Computed values

NiRu5Ti4 (space group P4/mmm, #123), under biaxial strain of -1.5% in the (110) plane, other dimensions fixed
functional: PET-OMat-S (machine-learned potential)
E(ε) − E(0): 9.987 meV/atom
half-trace of the in-plane stress tensor (compression negative): -7.810 GPa

Cu2O4SnZn (space group P4mm, #99), under 1.5 GPa
functional: DFT-r2SCAN
electronic DOS in a window of about ±0.2 eV centered on the Fermi energy: 0.264 states/eV per atom

β-N4Si3, P63/m symmetry prior to optimization
functional: MACE-MPA-0+D3(BJ) (machine-learned potential)
cell volume per atom: 10.4 Å3/atom
measured: volume 10.39 Å³/atom (200 K, diffraction)

4H-Ge
functional: DFT-r2SCAN
cell volume per atom: 22.9 Å3/atom
measured: Ge (Fd-3m): volume 22.63 Å³/atom (298 K, diffraction)

Ga2InP3 (space group R3, #146)
functional: revPBE
calculated band gap: 0.76 eV

ordered HgTe0.25Se0.75 (space group P-43m, #215)
functional: DFT-PBEsol
bulk modulus K: 49 GPa

Ge3SSeTe (space group I4mm, #107)
functional: DFT-PBEsol
cell volume per atom: 22.6 Å3/atom

Al2Ga3InP6 (space group P-4m2, #115), -3% equibiaxial strain in (110)
functional: DFT-PBEsol
relative change in the (110) interplanar spacing: 2.878 %

O2Si (space group Fddd, #70), under uniaxial strain of +1.2% in the [001] direction
functional: SevenNet-l3i5 (machine-learned potential)
E(ε) − E(0): 0.552 meV/atom
longitudinal stress in uniaxial tension (+) or compression (−): 1.097 GPa

AuBi3Ga2 (space group P6/mmm, #191)
functional: DFT-PBEsol
cell volume per atom: 24.8 Å3/atom

CoRh (space group P3m1, #156), -2.4% equibiaxial strain in (0001)
functional: MACE-MPA-0 (machine-learned potential)
E(ε) − E(0): 24.92 meV/atom
half-trace of the in-plane stress tensor (compression negative): -13.63 GPa

Ge3Pb (space group P3m1, #156)
functional: DFT (LDA)
electronic DOS in a window of about ±0.2 eV centered on the Fermi energy: 0.105 states/eV per atom
G_VRH: 34.13 GPa
Young's modulus E in the Hill approximation: 85.38 GPa
elastic modulus C11: 105.2 GPa
elastic modulus C12: 35.83 GPa
elastic modulus C13: 27.99 GPa

Cd2HgS3 (space group P3m1)
functional: HSE06@PBE
calculated band gap: 1.16 eV

ordered Si0.5Ge0.5 (space group Pmma, #51)
functional: GFN1-xTB (tight binding)
bulk modulus K: 77 GPa

CGeSi4 (space group Imm2), +3% uniaxial strain along [100], other dimensions held
functional: WC
electronic DOS in a window of about ±0.2 eV centered on the Fermi energy: 0.089 states/eV per atom

AgPt (space group P-6m2)
functional: r²SCAN+rVV10
electronic DOS in a window of about ±0.2 eV centered on the Fermi energy: 0.362 states/eV per atom
average v_F: 9.185 10⁵ m/s
free-carrier plasma energy averaged over all directions: 7.345 eV
ab-plane unscreened plasma frequency: 8.021 eV
c-axis unscreened plasma energy: 5.759 eV
direction-averaged ρλ: 8.481 10⁻¹⁶ Ω m²

CrF12K4Pt (space group R-3m, #166)
functional: DFT-r2SCAN
remark: doubtful
electronic DOS in a window of about ±0.4 eV centered on the Fermi energy: 0.209 states/eV per atom
DOS spin polarization near E_F: 89.68 %

SnWTe4 (space group P2/m)
functional: PET-OMAD-S (machine-learned potential)
remark: without LO-TO splitting
highest-frequency Γ mode without LO–TO splitting: 178 1/cm

gamma-Nb5Si3
functional: DFT-PBEsol
electronic DOS in a window of about ±0.4 eV centered on the Fermi energy: 0.684 states/eV per atom

ErZn5 (space group P6/mmm, #191), -1.5% axial strain along [0001] at fixed cross-section
functional: DFT-PBE
remark: doubtful: the cells may be in different spin or electronic states, so their differences needn't come from the stated change
average nearest-neighbor distance ⟨d_NN⟩: 2.676 Å
minimum first-shell distance around Er: 3.085 Å
longest Er–neighbour distance in the first coordination sphere: 3.390 Å

ZrSi2N4 (space group R3m), +3.6% biaxial strain in the (0001) plane, other dimensions held
functional: DFT-PBEsol
remark: doubtful
minimum first-shell distance around N: 1.719 Å

θ-NTa, under 3 GPa
functional: DFT-PBEsol
a: 2.918 Å
cell parameter along the c axis: 2.867 Å
crystallographic density D_x: 15.32 g/cm³
average nearest-neighbor distance ⟨d_NN⟩: 2.212 Å
minimum first-shell distance around Ta: 2.212 Å
longest Ta–neighbour distance in the first coordination sphere: 2.212 Å
measured: NTa (P-6m2) at ambient pressure: a = 2.938, c = 2.883 Å (diffraction); NTa (phase not stated) at ambient pressure: density 13.7 g/cm³

ordered Sn0.5Si0.5O2 (space group R-3m, #166), under 4 GPa
functional: DFT-PBEsol
calculated E_g (direct): 3.125 eV

Ag2Al3Co2 (space group Cm, #8), under uniaxial strain of -2% in the [001] direction
functional: EAM (force field)
remark: doubtful: it relaxed to a cell whose proportions differ from the given one's by over 8%
E(ε) − E(0): 3.001 meV/atom
longitudinal stress in uniaxial tension (+) or compression (−): -3.189 GPa

FeNi6Pt (space group P4/mmm, #123), under uniaxial strain of +1% in the [110] direction
functional: DFT-PBE
cell volume per atom: 11.7 Å3/atom

NiCu2Al (space group P2/m), +2.4% biaxial strain in the (010) plane
functional: optB88-vdW
electronic DOS in a window of about ±0.2 eV centered on the Fermi energy: 0.433 states/eV per atom
average v_F: 5.475 10⁵ m/s
E(ε) − E(0): 8.842 meV/atom
half-trace of the in-plane stress tensor (compression negative): 4.732 GPa

ordered Sn0.2Si0.8C (space group Cm, #8)
functional: GFN1-xTB (tight binding)
remark: without LO-TO splitting
highest-frequency Γ mode without LO–TO splitting: 833 1/cm

AlB3N3As (space group Pmm2)
functional: DFT (LDA)
conduction-band effective mass: 0.56 m0

Ag3Cu2NiSn2 (space group Pmm2, #25), -1.5% equibiaxial strain in (001)
functional: DFT-r2SCAN
cell volume per atom: 16.1 Å3/atom

ordered Sc0.5In0.25Al0.25N (space group I-4m2, #119), under biaxial strain of +1.6% in the (100) plane, other dimensions fixed
functional: DFT-PBEsol
lowest zone-center optical phonon frequency (negative if imaginary): -176.2 1/cm
mean electronic dielectric constant ε_∞: 8.782
direction-averaged n(0): 2.963

ordered Sn0.5Ge0.5 (space group Fmmm, #69), shear strain of +0.75% between the [010] and [100] directions
functional: DFT-PBE
lowest zone-center optical phonon frequency (negative if imaginary): 32.43 1/cm

TiNb4C2N3 (space group R3m)
functional: DFT-PBE
formation energy: -0.98 eV atom⁻¹